Relaxed structures from a DFT study of interstitial Mn in PbZrO3 (Pbam)

They can include metastable forms and reference structures, such as a clean host or a free molecule. Learned potentials proposed many of the starting structures, and made any amorphous part.

A periodic cell (MnO48Pb16Zr16, charge +1, net moment 2 μB), relaxed in HSE06 with forces of up to 0.12 eV/Å left:
81
Lattice="-5.9157 0 8.2202 5.9157 0 8.2202 0 11.8259 0" pbc="T T T"
O 0.176 2.816 1.8
O -0.202 9.006 1.866
Zr -1.395 7.364 2.049
Zr 1.478 4.434 2.057
O -0.001 5.884 2.149
O 0.045 11.817 2.399
Pb -1.772 4.421 3.947
Pb 1.136 1.503 4.046
O -1.266 1.782 4.101
O 1.449 4.122 4.116
O -1.635 7.701 4.093
O 1.344 9.962 4.112
Pb -1.12 10.33 4.068
Pb 1.856 7.438 4.187
O 0.101 0.064 5.833
O -2.895 5.84 5.833
O 2.988 5.866 5.875
O -2.872 11.703 5.989
Zr -1.549 1.399 6.137
Zr 1.437 4.441 6.121
O 0.034 5.961 6.106
Zr -1.404 7.44 6.136
O 3.038 11.694 6.073
Zr 4.364 1.357 6.194
Zr -4.366 10.34 6.177
Zr 1.531 10.35 6.162
O -2.888 2.937 6.306
O -3.219 8.634 6.281
O 2.696 8.641 6.329
O -0.227 9.059 6.329
O 3.055 2.967 6.356
O 0.081 2.894 6.472
Pb -1.616 4.516 7.596
O -1.204 1.093 8.216
O 4.731 1.12 8.234
Pb 1.101 1.534 8.165
Pb -4.743 1.614 8.214
O -4.174 4.705 8.187
O 1.781 4.702 8.226
O 4.15 7.103 8.216
O -1.771 7.188 8.185
Pb -4.139 7.382 8.208
Pb 1.777 7.404 8.228
O -4.708 10.558 8.22
O 1.173 10.605 8.221
Pb 4.119 4.375 8.326
Pb -1.187 10.301 8.255
Pb 4.741 10.27 8.257
O -0.019 2.959 10.024
O -2.818 3.021 10.142
O 3.125 3.049 10.115
O -3.183 8.657 10.095
O 2.767 8.702 10.064
O -0.217 9.031 10.112
Zr -1.543 1.411 10.3
Zr 4.384 1.414 10.28
Mn -1.408 4.411 10.265
Zr 1.419 4.437 10.289
O -0.04 5.885 10.331
Zr -1.451 7.392 10.261
Zr -4.361 10.334 10.277
Zr 1.561 10.338 10.271
O -2.911 11.746 10.405
O 3.027 11.745 10.427
O -2.834 5.789 10.508
O 0.085 0.058 10.597
O 3 5.855 10.579
O 1.534 4.129 12.32
O -1.656 7.711 12.33
O 1.321 10.004 12.327
Pb -1.106 10.25 12.328
Pb 1.13 1.385 12.375
O -1.288 1.726 12.365
Pb 1.85 7.42 12.384
Pb -1.506 4.281 12.938
O 0.09 0.031 14.074
O 0.037 5.955 14.239
Zr 1.443 4.426 14.386
Zr -1.417 7.389 14.399
O 0.101 2.87 14.63
O -0.237 9.035 14.55

A periodic cell (MnO48Pb16Zr16, charge +1, net moment 4 μB), relaxed in HSE06 with forces of up to 0.12 eV/Å left:
81
Lattice="-5.9157 0 8.2202 5.9157 0 8.2202 0 11.8259 0" pbc="T T T"
O 0.136 2.795 1.794
O -0.21 9.001 1.902
Zr 1.363 4.43 2.055
O -0.066 5.875 2.095
Zr -1.439 7.374 2.051
O 0.04 11.814 2.41
Pb 1.146 1.5 4.033
Pb -1.819 4.364 3.985
Pb -1.092 10.309 4.043
O -1.273 1.786 4.102
O 1.329 4.141 4.103
Pb 1.898 7.387 4.072
O -1.666 7.643 4.104
O 1.329 9.981 4.113
O 0.088 0.057 5.836
O 3.027 5.842 5.843
O -2.82 5.738 5.993
O -2.904 11.732 6.029
O 3.067 11.689 6.021
Zr -1.531 1.379 6.135
Zr 1.46 4.444 6.094
Zr -1.406 7.432 6.143
Zr 1.549 10.354 6.15
Zr 4.399 1.359 6.198
O 3.106 2.993 6.24
O -0.013 5.894 6.186
O -3.234 8.604 6.249
Zr -4.365 10.331 6.186
O -2.812 2.992 6.286
O -0.218 9.045 6.326
O 2.724 8.676 6.375
O 0.07 2.922 6.5
Pb -1.588 4.472 7.534
O -1.2 1.098 8.228
O 4.724 1.095 8.225
Pb -4.663 1.635 8.238
Pb 1.091 1.603 8.221
O -4.296 4.609 8.192
O 1.803 4.65 8.207
O 4.139 7.086 8.208
Pb -4.131 7.288 8.235
O -1.752 7.262 8.197
Pb 1.773 7.458 8.213
Pb -1.156 10.29 8.222
O -4.705 10.547 8.222
O 1.183 10.595 8.214
Pb 4.135 4.442 8.322
Pb 4.739 10.296 8.264
O 0.056 2.923 10.028
O -2.89 2.946 10.138
O 3.123 3.049 10.121
O 2.759 8.709 10.054
O -0.174 9.006 10.083
Zr -1.429 7.457 10.249
O -3.161 8.684 10.155
Zr -1.551 1.378 10.306
Zr 4.385 1.418 10.267
Mn -1.566 4.423 10.315
Zr 1.467 4.458 10.261
O -0.091 5.842 10.323
Zr -4.36 10.326 10.275
Zr 1.555 10.366 10.272
O -3.009 5.909 10.436
O -2.913 11.737 10.448
O 3.029 11.745 10.415
O 2.975 5.858 10.51
O 0.066 0.029 10.612
O 1.599 4.156 12.317
O -1.647 7.67 12.328
O 1.344 9.947 12.324
Pb 1.145 1.448 12.397
O -1.245 1.746 12.357
Pb 1.796 7.534 12.389
Pb -1.125 10.327 12.386
Pb -1.418 4.298 12.991
O 0.061 11.791 14.001
O 0.206 6.17 14.329
Zr 1.374 4.446 14.387
Zr -1.4 7.426 14.402
O -0.259 9.085 14.542
O 0.249 2.695 14.629

A periodic cell (MnO48Pb16Zr16, charge -2, net moment 3 μB), relaxed in HSE06 with forces of up to 0.11 eV/Å left:
81
Lattice="-5.9157 0 8.2202 5.9157 0 8.2202 0 11.8259 0" pbc="T T T"
O 0.149 2.94 1.763
O -0.208 9.009 1.82
Zr -1.385 7.392 2.032
Zr -1.51 1.452 2.175
O 0.086 5.982 2.166
O 0.027 0.013 2.313
O -2.305 1.394 4.104
Pb 0.862 1.743 4.09
O 1.671 4.15 4.098
Pb -1.841 4.461 4.073
Pb 1.813 7.377 4.118
O -1.601 7.762 4.098
O 1.036 9.834 4.097
Pb -1.247 10.241 4.149
O -2.867 5.884 5.711
O 3.074 5.854 5.78
O 0.041 0.025 5.864
Zr -1.5 1.465 6.021
O 0.119 6.012 6.036
Zr 1.568 10.358 6.052
O 3.088 11.755 6.147
Zr 4.445 1.5 6.194
Zr 1.46 4.457 6.205
Zr -1.381 7.383 6.17
Zr -4.344 10.389 6.19
O 2.723 8.649 6.276
O -3.171 8.675 6.342
O -0.257 9.05 6.336
O -2.785 11.664 6.337
O 0.129 2.954 6.421
O -2.797 3.065 6.425
O 3.138 3.078 6.454
O -1.172 1.22 8.143
Pb -1.202 10.466 8.093
O 1.233 10.529 8.139
Pb -4.747 1.456 8.18
Pb -1.71 4.246 8.173
Pb 4.207 4.248 8.246
O -4.102 4.845 8.193
O 1.814 4.841 8.225
O -1.754 7.135 8.207
O 4.156 7.122 8.206
Pb -4.145 7.528 8.24
Pb 1.779 7.514 8.185
O 4.741 1.234 8.271
Pb 1.182 1.417 8.271
Pb 4.739 10.441 8.332
O -4.673 10.524 8.268
O 0.145 2.949 9.959
O -2.77 3.083 9.96
O 3.136 3.082 10.013
O 2.779 8.703 10.044
O -3.169 8.666 10.133
O 3.077 11.717 10.07
Zr -1.474 1.497 10.225
Zr -4.458 4.47 10.213
Zr -1.382 7.343 10.224
O -0.162 9.005 10.191
Zr 1.571 10.375 10.228
O 0.191 0.162 10.334
Zr 1.443 4.452 10.255
O -2.835 11.757 10.271
O 0.087 5.968 10.409
Zr -4.352 10.351 10.366
O -2.852 5.862 10.635
O 3.034 5.892 10.703
Mn -2.794 0.24 12.319
Pb 1.271 1.349 12.31
O -1.373 1.724 12.318
O 1.676 4.085 12.319
Pb -1.847 4.447 12.311
Pb 1.88 7.383 12.349
O -1.585 7.685 12.321
Pb -1.097 9.929 12.32
O 1.629 10.327 12.317
O 0.114 5.991 14.225
O 0.207 0.174 14.289
Zr 1.452 4.447 14.383
Zr -1.38 7.336 14.414
O -0.187 9.021 14.462
O 0.135 2.965 14.686

A periodic cell (MnO48Pb16Zr16, net moment 1 μB), relaxed in HSE06 with forces of up to 0.12 eV/Å left:
81
Lattice="-5.9157 0 8.2202 5.9157 0 8.2202 0 11.8259 0" pbc="T T T"
O 0.139 2.863 1.849
O -0.169 9.009 1.864
Zr 1.398 4.473 2.029
Zr -1.404 7.401 2.066
O 0.002 5.935 2.204
O -0.059 11.819 2.385
O -1.73 1.603 4.109
Pb 0.974 1.7 4.104
O 1.656 4.158 4.108
Pb -1.878 4.46 4.1
Pb 1.867 7.377 4.117
O -1.671 7.762 4.108
O 1.555 10.193 4.108
Pb -1.279 10.518 4.112
O -2.953 5.915 5.754
O 2.964 5.915 5.795
O -0.056 11.822 5.833
O 0.012 5.944 6.013
O 2.965 -0.001 6.099
Zr -1.563 1.479 6.19
Zr 4.399 1.484 6.153
Zr 1.399 4.469 6.187
Zr -1.402 7.4 6.152
Zr -4.356 10.365 6.197
Zr 1.511 10.359 6.151
O -2.943 11.817 6.228
O -0.175 9.014 6.348
O 0.134 2.867 6.369
O -2.809 3.09 6.45
O 3.122 3.089 6.407
O -3.128 8.734 6.436
O 2.774 8.738 6.397
O -1.157 1.16 8.23
O 4.759 1.16 8.209
Pb -4.726 1.514 8.185
Pb -1.796 4.35 8.233
Pb 4.12 4.351 8.203
O -4.153 4.777 8.212
O 1.762 4.775 8.226
O -1.765 7.075 8.21
O 4.15 7.072 8.226
Pb -4.125 7.488 8.234
Pb 1.791 7.488 8.203
Pb -1.201 10.342 8.185
O -4.765 10.67 8.231
O 1.151 10.67 8.204
Pb 1.19 1.51 8.251
Pb 4.715 10.338 8.253
O -2.786 3.097 10.036
O 3.115 3.097 9.994
O -3.134 8.745 10.034
O 2.796 8.742 9.994
O 0.161 2.839 10.073
O -0.147 8.984 10.089
Zr 4.353 1.478 10.246
Zr -1.405 7.373 10.248
Zr 1.56 10.364 10.24
O 2.965 11.824 10.209
O -2.954 0.003 10.338
Zr -1.516 1.482 10.284
Zr 1.398 4.444 10.284
Zr -4.404 10.357 10.285
O -0.011 5.905 10.423
O 0.066 0.031 10.594
O -2.96 5.922 10.643
O 2.957 5.919 10.683
Mn -2.954 0.009 12.328
Pb 1.266 1.325 12.324
O -1.541 1.646 12.329
O 1.662 4.081 12.329
Pb -1.873 4.47 12.319
Pb 1.873 7.383 12.338
O -1.658 7.688 12.329
Pb -0.969 10.123 12.333
O 1.689 10.227 12.328
O 0.069 0.034 14.061
O 0 5.914 14.234
Zr 1.4 4.443 14.373
Zr -1.403 7.369 14.41
O 0.156 2.844 14.588
O -0.152 8.988 14.567

A periodic cell (MnO48Pb16Zr16, net moment 3 μB), relaxed in HSE06 with forces of up to 0.12 eV/Å left:
81
Lattice="-5.9157 0 8.2202 5.9157 0 8.2202 0 11.8259 0" pbc="T T T"
O 0.149 2.886 1.815
O -0.177 9.005 1.836
Zr 1.416 4.503 2.013
Zr -1.406 7.414 2.073
O 0.015 5.949 2.192
O -0.036 0.003 2.385
O -1.805 1.59 4.109
Pb 0.952 1.847 4.106
O 1.675 4.167 4.107
Pb -1.865 4.465 4.102
Pb 1.857 7.403 4.116
O -1.657 7.737 4.109
O 1.424 10.114 4.108
Pb -1.16 10.548 4.111
O -0.035 0.005 5.832
O -2.94 5.904 5.763
O 2.975 5.92 5.806
O 0.023 5.955 6.024
Zr -1.405 7.413 6.146
Zr -1.574 1.469 6.164
Zr 4.408 1.487 6.176
Zr 1.417 4.5 6.203
Zr 1.504 10.344 6.171
Zr -4.355 10.371 6.202
O -2.922 11.777 6.198
O 2.993 11.79 6.152
O 0.146 2.887 6.4
O 3.132 3.096 6.398
O -3.141 8.729 6.416
O 2.76 8.724 6.376
O -0.18 9.008 6.379
O -2.803 3.086 6.453
O -1.176 1.146 8.208
O 4.739 1.146 8.23
Pb -4.754 1.536 8.217
Pb 1.163 1.533 8.217
Pb -1.77 4.349 8.217
Pb 4.148 4.348 8.218
O -4.134 4.8 8.214
O 1.781 4.798 8.223
O -1.767 7.087 8.209
O 4.148 7.087 8.228
Pb -4.13 7.484 8.227
Pb 1.787 7.483 8.213
Pb -1.211 10.358 8.221
Pb 4.706 10.354 8.22
O -4.768 10.627 8.215
O 1.149 10.628 8.22
O 0.16 2.869 9.999
O -2.778 3.102 10.043
O 3.118 3.092 9.99
O 2.779 8.735 10.017
O -3.15 8.73 10.057
Zr -1.412 7.344 10.236
O -0.19 9.004 10.156
Zr 1.56 10.371 10.236
O 2.99 11.782 10.24
Zr -1.506 1.487 10.261
Zr 4.343 1.468 10.273
Zr 1.414 4.443 10.277
Zr -4.411 10.344 10.266
O -2.923 11.792 10.283
O 0.007 5.912 10.395
O 0.078 0.059 10.556
O -2.947 5.927 10.631
O 2.972 5.907 10.675
Mn -2.938 0.047 12.328
Pb 1.174 1.356 12.327
O -1.371 1.73 12.329
O 1.645 4.095 12.329
Pb -1.856 4.433 12.321
Pb 1.865 7.346 12.335
O -1.625 7.685 12.33
Pb -0.924 9.989 12.331
O 1.432 10.106 12.329
O 0.08 0.06 14.101
O 0.014 5.917 14.262
Zr 1.415 4.442 14.379
Zr -1.411 7.341 14.422
O -0.193 9.006 14.499
O 0.157 2.872 14.661

A periodic cell (MnO48Pb16Zr16, charge +2, net moment 5 μB), relaxed in HSE06 with forces of up to 0.12 eV/Å left:
81
Lattice="-5.9157 0 8.2202 5.9157 0 8.2202 0 11.8259 0" pbc="T T T"
O 0.098 2.946 1.918
O -0.245 9.085 1.894
Zr -1.415 7.396 2.044
Zr 1.397 4.544 2.071
O 0.06 6.016 2.171
O 0.051 0.054 2.268
Pb -1.813 4.409 4.048
O -1.495 1.743 4.123
O 1.661 4.219 4.112
Pb 1.851 7.442 4.135
O -1.618 7.747 4.099
O 1.291 10.002 4.098
Pb -1.097 10.32 4.063
Pb 1.308 1.554 4.767
O -2.863 5.833 5.825
O 3.033 5.881 5.841
O 0.01 0.017 5.864
O 2.861 0.055 5.997
O 0.07 6.004 6.045
Zr -1.569 1.439 6.14
Zr 4.355 1.45 6.148
Zr -1.42 7.377 6.14
Zr -4.381 10.258 6.136
Zr 1.426 4.545 6.167
Zr 1.519 10.297 6.17
O -3.002 11.823 6.171
O 0.201 2.827 6.295
O 3.06 3.024 6.282
O -3.16 8.679 6.33
O 2.741 8.695 6.302
O -0.223 9.047 6.349
O -2.886 2.983 6.475
Pb -4.645 1.398 7.544
O -1.143 1.204 8.212
O 4.633 1.265 8.187
Pb -1.861 4.349 8.221
Pb 4.146 4.263 8.218
O -4.142 4.803 8.215
O 1.792 4.755 8.212
O -1.768 7.126 8.208
O 4.158 7.16 8.212
Pb -4.131 7.422 8.212
Pb 1.788 7.429 8.222
Pb -1.184 10.293 8.208
Pb 4.765 10.365 8.234
O -4.719 10.478 8.201
O 1.199 10.585 8.211
Pb 1.203 1.491 8.331
O 3.112 3.075 10.022
O 0.179 2.849 10.094
O -2.885 2.958 10.066
O -3.155 8.687 10.113
O 2.729 8.682 10.108
O -0.239 9.057 10.128
Zr -1.396 7.342 10.249
O -2.974 0.006 10.324
Zr -1.449 1.438 10.265
Mn -4.397 1.505 10.258
Zr 4.368 1.463 10.284
Zr 1.44 4.475 10.269
Zr -4.376 10.28 10.253
Zr 1.565 10.351 10.254
O 2.984 11.792 10.345
O 0.105 5.993 10.392
O 0.085 0.051 10.514
O -2.851 5.836 10.566
O 3.029 5.88 10.614
Pb 1.144 1.507 12.221
Pb 1.848 7.393 12.246
Pb -1.115 10.146 12.246
O -1.296 1.731 12.311
O 1.683 4.111 12.313
O -1.616 7.736 12.316
O 1.298 10.055 12.312
Pb -1.854 4.436 12.351
O 0.126 0.132 14.214
O 0.078 6 14.238
Zr 1.427 4.515 14.344
Zr -1.397 7.374 14.393
O 0.123 2.916 14.514
O -0.249 9.079 14.497

A periodic cell (MnO48Pb16Zr16, charge -5), relaxed in HSE06 with forces of up to 0.12 eV/Å left:
81
Lattice="-5.9157 0 8.2202 5.9157 0 8.2202 0 11.8259 0" pbc="T T T"
O -0.104 11.785 1.847
O 0.245 2.806 1.905
O -0.175 8.986 1.989
Zr 1.421 4.516 2.071
O -0.093 5.848 2.115
O -0.903 1.57 4.114
O 1.484 4.082 4.108
Pb -1.946 4.521 4.141
Pb 1.849 7.597 4.107
O -1.586 7.679 4.11
Pb -1.333 9.992 4.11
O 1.378 10.311 4.108
Pb 1.373 1.76 4.157
O 2.873 6.006 5.688
O -3.016 5.964 5.83
O -3.046 0.047 6.055
Zr -1.597 1.477 6.068
Zr 4.406 1.495 6.145
O -0.111 5.826 6.091
O -2.71 3.199 6.246
Zr 1.428 4.521 6.154
Zr -1.455 7.369 6.234
O -0.165 8.974 6.235
Zr 1.516 10.456 6.193
O 2.748 0.205 6.345
O 0.28 2.781 6.293
O 3.163 3.197 6.308
O -3.065 8.782 6.434
O 2.832 8.862 6.404
O -0.108 11.774 6.371
O -1.376 1.535 8.143
Pb 1.12 1.522 8.071
Pb -4.187 7.847 8.14
O -4.737 10.273 8.139
Pb -1.149 10.45 8.145
Pb 4.183 4.231 8.195
O 1.795 4.612 8.184
O 4.187 7.153 8.178
O 4.533 1.512 8.294
Pb -1.736 4.242 8.258
O -4.117 4.598 8.251
O -1.731 7.143 8.257
Pb 1.747 7.837 8.296
O 1.192 10.279 8.298
Pb 4.745 10.477 8.336
Pb -4.802 1.529 8.392
O 2.855 8.793 10.001
O -3.085 8.865 10.022
O -3.153 0.193 10.078
O 0.163 2.837 10.058
O -2.759 3.192 10.128
O -0.133 5.725 10.072
O 3.191 3.195 10.162
Zr 1.388 4.445 10.222
Zr 4.459 7.365 10.212
Zr -4.398 10.46 10.245
O -0.191 11.741 10.214
Zr -1.513 1.499 10.298
Zr -1.415 7.316 10.311
O -0.068 8.809 10.298
O 2.882 0.036 10.373
Zr 4.317 1.496 10.384
O 2.894 5.974 10.6
Zr 1.392 10.405 10.557
O -3.04 6.004 10.743
Mn -0.317 0.055 12.325
Pb 1.756 1.421 12.319
O -1.643 1.622 12.33
O 1.487 4.343 12.33
Pb -1.62 4.63 12.328
O -0.877 6.796 12.326
Pb 1.707 7.335 12.341
O 2.219 9.745 12.33
Pb -1.616 9.809 12.324
Zr 1.382 10.408 14.101
Zr -1.413 7.319 14.347
O -0.056 8.795 14.33
Zr 1.382 4.437 14.443
O -0.2 11.734 14.432
O 0.163 2.833 14.605
O -0.128 5.729 14.582

A periodic cell (MnO48Pb16Zr16, charge -4, net moment 1 μB), relaxed in HSE06:
81
Lattice="-5.9157 0 8.2202 5.9157 0 8.2202 0 11.8259 0" pbc="T T T"
O -0.155 8.98 1.899
O 0 2.997 1.988
Zr 1.411 4.512 2.094
O 0.026 6.023 2.117
Zr -1.441 7.406 2.135
O 0.029 0.02 2.448
Pb 1.776 7.595 3.831
Pb -1.801 4.16 4.09
O -1.724 7.639 4.138
O 1.441 10.045 4.108
Pb 1.115 1.575 4.229
O -1.221 1.832 4.181
O 1.38 4.314 4.172
Pb -1.155 10.366 4.152
O -2.584 11.553 5.621
O 0.128 0.062 5.801
O -2.768 3.206 5.947
O 2.999 2.964 6.028
O -3.031 6.021 5.969
O 3.056 11.771 6.028
Zr 1.571 10.412 6.134
Zr 4.416 1.488 6.196
Zr 1.367 4.494 6.18
O 0.002 5.969 6.189
Zr -1.426 7.346 6.214
Zr -4.275 10.599 6.176
Zr -1.59 1.417 6.291
O 2.994 5.831 6.275
O -3.22 8.761 6.269
O -0.21 9.048 6.27
O 2.79 8.761 6.396
O 0.081 2.839 6.495
O -0.837 0.789 8.238
Pb -3.83 1.257 8.228
O 4.544 1.442 8.236
Pb 1.271 1.677 8.232
Mn -5.782 2.948 8.235
Pb -1.857 3.967 8.227
O 1.73 4.316 8.238
O -4.283 4.428 8.238
Pb 3.986 4.81 8.241
O 4.245 7.33 8.236
O -1.727 7.481 8.238
Pb 1.796 7.675 8.242
Pb -4.196 7.751 8.247
Pb 4.819 10.088 8.243
O -4.624 10.245 8.237
Pb -1.115 10.196 8.239
O 1.255 10.415 8.235
O 0.09 2.826 9.992
O 2.806 8.775 10.066
Zr -1.595 1.422 10.179
O 2.981 5.845 10.196
O -3.209 8.77 10.209
O -0.192 9.029 10.195
Zr 4.413 1.487 10.277
Zr 1.367 4.492 10.293
O -0.012 5.951 10.29
Zr -1.424 7.345 10.263
Zr 1.569 10.407 10.343
Zr -4.276 10.602 10.298
O 3.009 2.978 10.438
O 3.037 11.787 10.44
O -2.776 3.199 10.54
O -3.039 6.023 10.501
O 0.109 0.046 10.68
O -2.611 11.584 10.882
Pb 1.109 1.571 12.228
O -1.214 1.836 12.293
O 1.394 4.317 12.304
O -1.727 7.631 12.337
Pb -1.163 10.387 12.333
Pb -1.796 4.156 12.383
O 1.451 10.047 12.368
Pb 1.766 7.584 12.66
O 0.03 0.022 14.014
O 0.043 6.037 14.35
Zr -1.441 7.409 14.342
Zr 1.411 4.51 14.383
O -0.007 3.006 14.482
O -0.166 8.991 14.568

A periodic cell (MnO48Pb16Zr16, charge -4, net moment 5 μB), relaxed in HSE06:
81
Lattice="-5.9157 0 8.2202 5.9157 0 8.2202 0 11.8259 0" pbc="T T T"
O -0.001 3.035 2.019
O -0.171 8.965 1.952
O 0 6.015 2.12
Zr -1.46 7.404 2.144
Zr 1.432 4.568 2.15
O 0.012 0.019 2.47
Pb 1.758 7.673 3.836
Pb -1.76 4.143 4.064
O -1.761 7.603 4.149
O 1.454 10.035 4.11
Pb -1.165 10.351 4.131
Pb 1.138 1.581 4.176
O -1.208 1.855 4.151
O 1.408 4.368 4.174
O -2.654 11.663 5.429
O 0.092 0.031 5.76
O 3.004 2.976 5.994
O -2.769 3.185 5.96
O 3.022 11.789 6.036
O -3.055 6.053 6.055
Zr 1.546 10.397 6.143
Zr 4.368 1.463 6.158
Zr 1.364 4.495 6.193
O -0.013 5.957 6.221
Zr -1.418 7.355 6.221
O -0.199 9.041 6.233
Zr -4.252 10.628 6.182
Zr -1.539 1.389 6.255
O 2.987 5.83 6.314
O -3.191 8.823 6.284
O 0.114 2.829 6.441
O 2.77 8.749 6.366
O -0.716 0.832 8.236
Pb -3.64 0.986 8.235
O 4.493 1.479 8.238
Pb 1.337 1.701 8.233
Mn -5.612 2.68 8.241
Pb -1.965 3.91 8.233
O 1.74 4.291 8.238
O -4.318 4.414 8.237
Pb 4.019 4.819 8.24
O 4.242 7.345 8.236
O -1.714 7.503 8.237
Pb 1.789 7.673 8.239
Pb -4.195 7.756 8.244
Pb 4.823 10.067 8.24
O -4.728 10.186 8.236
Pb -1.17 10.254 8.238
O 1.296 10.41 8.236
O 0.119 2.819 10.042
O 2.779 8.758 10.1
Zr -1.547 1.392 10.214
O 2.979 5.837 10.161
O -3.181 8.831 10.192
O -0.189 9.031 10.23
Zr 4.365 1.461 10.318
Zr 1.364 4.493 10.281
O -0.021 5.947 10.256
Zr -1.416 7.356 10.254
Zr 1.543 10.393 10.333
Zr -4.25 10.631 10.292
O -3.059 6.057 10.412
O 3.007 11.799 10.437
O 3.009 2.983 10.476
O -2.771 3.185 10.522
O 0.074 0.021 10.715
O -2.678 11.69 11.065
Pb 1.132 1.581 12.283
O -1.201 1.859 12.324
O 1.409 4.362 12.301
O -1.761 7.594 12.325
Pb -1.76 4.145 12.411
O 1.453 10.037 12.365
Pb -1.174 10.365 12.351
Pb 1.75 7.668 12.65
O 0.01 0.019 13.998
Zr 1.432 4.565 14.325
O 0.011 6.024 14.35
Zr -1.459 7.404 14.332
O -0.005 3.04 14.463
O -0.178 8.973 14.516

A periodic cell (MnO48Pb16Zr16, charge +4, net moment 3 μB), relaxed in DD-RSH-CAM with forces of up to 0.14 eV/Å left:
81
Lattice="-5.9157 0 8.2202 5.9157 0 8.2202 0 11.8259 0" pbc="T T T"
O 0.25 2.861 1.948
O -0.237 9.113 1.897
Zr -1.39 7.352 2.036
O 0.21 0.267 2.125
Zr 1.44 4.582 2.089
O 0.034 5.972 2.086
Pb -1.807 4.288 4.09
O 1.672 4.286 4.125
O -1.582 7.741 4.085
O 1.212 10.154 4.076
O -1.39 1.699 4.155
Pb 1.911 7.436 4.224
Pb -1.148 10.063 4.166
Pb 1.085 1.506 4.713
O 2.987 5.95 5.864
O -2.955 5.954 5.874
O 2.744 0.119 6.014
O -0.038 0.07 6.055
Zr 4.252 1.383 6.07
O 0.024 5.943 6.114
Zr -1.422 7.329 6.139
Zr -1.654 1.424 6.202
O 3.2 3.125 6.185
Zr -4.426 4.528 6.183
Zr 1.427 4.549 6.176
O 2.76 8.738 6.203
O -0.226 9.04 6.211
Zr 1.497 10.309 6.151
O -3.249 0.19 6.288
O 0.246 2.829 6.279
O -2.701 3.163 6.329
O -3.081 8.801 6.342
Pb -4.911 1.117 7.575
Pb 4.725 10.127 8.136
O 4.634 1.532 8.159
O -1.224 1.555 8.22
Pb 4.198 4.066 8.207
Pb -1.803 4.232 8.176
O 1.8 4.478 8.218
O -4.079 4.74 8.222
O -1.71 7.244 8.214
Pb -4.023 7.418 8.213
O 4.182 7.422 8.207
Pb 1.83 7.622 8.231
O 1.272 10.258 8.204
O -4.761 10.614 8.194
Pb 1.114 1.627 8.261
Pb -1.123 10.145 8.297
O -3.007 2.842 10.124
O -3.102 8.808 10.106
Mn -4.366 1.553 10.198
O 0.232 2.82 10.195
O 3.228 3.112 10.178
Zr 1.478 4.496 10.242
O 2.714 8.694 10.198
O -0.222 9.002 10.19
O -0.055 11.749 10.246
O -3.092 0.169 10.274
Zr -1.408 1.421 10.284
Zr 4.372 1.43 10.306
Zr -1.371 7.28 10.265
Zr -4.419 10.287 10.26
Zr 1.589 10.404 10.26
O 3.004 11.815 10.276
O 0.145 5.987 10.39
O -2.878 5.884 10.526
O 3 5.934 10.589
Pb 1.844 7.367 12.114
Pb -1.126 10.078 12.149
O -1.242 1.699 12.313
Pb 1.18 1.762 12.279
O 1.704 4.104 12.331
O -1.592 7.696 12.326
O 1.243 10.155 12.305
Pb -1.868 4.402 12.474
O -0.026 5.836 14.29
Zr 1.498 10.214 14.316
O 0.362 2.715 14.448
Zr -1.364 7.313 14.389
O -0.101 11.811 14.357
O -0.15 8.974 14.543

A periodic cell (MnO48Pb16Zr16, charge +3, net moment 4 μB), relaxed in DD-RSH-CAM with forces of up to 0.11 eV/Å left:
81
Lattice="-5.9157 0 8.2202 5.9157 0 8.2202 0 11.8259 0" pbc="T T T"
O 0.193 0.203 2.012
O 0.232 2.834 2.019
Zr -1.391 7.346 2.027
O -0.259 9.095 2.044
Zr 1.433 4.568 2.052
O -0.023 5.911 2.096
Pb -1.794 4.263 3.974
O -1.347 1.67 4.14
O 1.655 4.332 4.12
O -1.625 7.686 4.094
Pb -1.152 10.042 4.143
O 1.233 10.17 4.097
Pb 1.866 7.445 4.243
Pb 1.205 1.574 4.762
O 3.013 5.91 5.906
O 2.855 0.043 6.06
O 0.063 0.105 6.136
Zr 4.336 1.368 6.125
O 3.127 3.057 6.077
O -2.863 5.846 6.078
O 0.085 6.021 6.147
Zr -1.425 7.338 6.143
Zr -4.393 10.29 6.113
Zr 1.505 10.331 6.147
Zr -1.588 1.38 6.152
O 0.199 2.876 6.236
Zr 1.418 4.569 6.18
O -3.151 8.734 6.244
O 2.72 8.696 6.155
O -0.24 9.061 6.171
O -3.095 0.065 6.251
O -2.857 2.995 6.322
Pb -4.627 1.494 7.5
Pb -1.893 4.185 8.072
Pb 4.81 10.162 8.132
O -1.256 1.661 8.214
O 4.478 1.697 8.187
Pb 4.18 4.027 8.204
O 1.768 4.335 8.22
O -4.202 4.496 8.205
O -1.664 7.496 8.218
Pb -4.037 7.618 8.183
O 4.23 7.554 8.213
Pb 1.806 7.704 8.246
O -4.683 10.128 8.211
O 1.304 10.109 8.214
Pb 1.1 1.685 8.285
Pb -1.123 10.058 8.323
O -0.013 11.786 10.121
Mn -4.378 1.512 10.225
O -3.015 2.815 10.223
Zr 1.461 4.536 10.242
O -3.109 8.768 10.19
O -0.214 8.996 10.248
O -3.089 0.126 10.258
Zr -1.423 1.404 10.276
Zr 4.389 1.424 10.282
O 0.233 2.825 10.259
O 3.252 3.151 10.274
O 0.124 6 10.339
Zr -1.411 7.275 10.269
O 2.703 8.698 10.262
Zr -4.407 10.266 10.279
Zr 1.571 10.435 10.281
O 2.999 11.825 10.27
O -2.886 5.851 10.42
O 2.984 5.946 10.527
Pb 1.836 7.473 12.096
Pb -1.145 10.014 12.237
O -1.219 1.578 12.306
Pb 1.174 1.831 12.254
O 1.709 4.182 12.316
O -1.636 7.657 12.321
O 1.242 10.207 12.307
Pb -1.901 4.332 12.481
O 0.217 2.836 14.329
O 0.003 5.937 14.299
Zr 1.438 4.584 14.366
Zr -1.396 7.339 14.396
O -0.256 9.065 14.38
O 0.01 0.036 14.544
